Calculated properties

| Formula | Space group | Case | lab value | Theory | Remark | Result |
|---|---|---|---|---|---|---|
| Ca-Zn-Ni compound Ca2ZnNi2 | #71 | - | - | PET-OMat-S (machine-learned potential) | - | bulk elastic modulus 61 GPa |
| Al6P5As | #156 | - | - | MS2 | - | directional harmonic mean hole mass ⟨1/m_h*⟩⁻¹ 0.432 m_e |
| Ti-Pd compound TiPd2 | #139 | +3% [100] uniaxial strain | - | WC+SOC | - | mean density of states in a window of roughly ±0.2 eV centred on E_F 0.598 states/eV per atom; ⟨v_F⟩ 3.494 10⁵ m/s |
| B4N2PAs | #25 | - | - | r2SCAN+rVV10 | doubtful: it includes the strain energy of another functional's geometry | ΔE_f -0.2 eV atom⁻¹ |
| In2Ga2PSb3 | #156 | -1.6% [0001] uniaxial strain | - | PET-OMAD-S (machine-learned potential) | - | V/N 29 A^3/atom |
| ordered AlP0.75Sb0.25 | #121 | using the Ga4P3Sb cell parameters | - | DFT (LDA) | - | theoretical min. direct gap 1.106 eV |
| Y3RhGa3Si2 | P-62m | - | - | HSEsol | - | V/N 19 A^3/atom |
| rock-salt TiC | Fm-3m | - | volume 10.13 Å³/atom (diffraction) | DFT-HSE06 | - | V/N 10 A^3/atom |